* Ca3MgCdSb2Te2 [R3m]: r2SCAN+rVV10 B0 43 GPa
* Ba2LaW2N6 [I4/mmm]: r2SCAN B0 131 GPa
* La16TbIr15O48 [P-1]: r2SCAN B0 197 GPa
* Bi2S3 [R-3m]: r2SCAN+D4 B0 32 GPa [measured: Bi2S3 (Pnma): bulk modulus 36.6 GPa (pressure-volume equation of state)]
* MgTi7Al8 [I4/mmm]: r2SCAN B0 110 GPa
* RuOsTe4 [P212121]: r2SCAN+rVV10 B0 129 GPa
* SrCaNi2B2N2 [P4/nmm]: r2SCAN+rVV10 B0 129 GPa
* Li2MgSiTe3Se [Pna21]: r2SCAN B0 21 GPa
* NaLi3Mg4Sb4O16 [I-42d]: r2SCAN B0 103 GPa
* CaPt3Al2 [P6/mmm]: r2SCAN B0 147 GPa
* Ca2Mg2As2Se [R-3m]: r2SCAN B0 54 GPa
* ScTe [P63/mmc]: r2SCAN+rVV10 B0 71 GPa
* Na2W4O13 [P-1]: r2SCAN B0 64 GPa
* Cr2Zr2GeO12 [Pbcn]: r2SCAN B0 40 GPa
* MgRu4Os2Al2Si7 [P-1]: r2SCAN B0 201 GPa
* Sc3Hf2B4N3 [R-3m]: r2SCAN B0 227 GPa
* Mo3AlB8 [P6/mmm]: r2SCAN B0 290 GPa
* Li2GeSe3 [P21/c]: r2SCAN+rVV10 B0 29 GPa
* AlTiO3F [P42/m]: r2SCAN B0 162 GPa
* double perovskite Ba2ScNbO6: r2SCAN B0 160 GPa
* Ni2Pd4Pt3 [I4/mmm]: r2SCAN B0 213 GPa
* BaCdO [P4/nmm]: r2SCAN B0 61 GPa
* Na2Mo3F20 [P-3]: r2SCAN+U+rVV10 B0 15 GPa
* Lu6Os6Ga16Si [R3m]: r2SCAN B0 117 GPa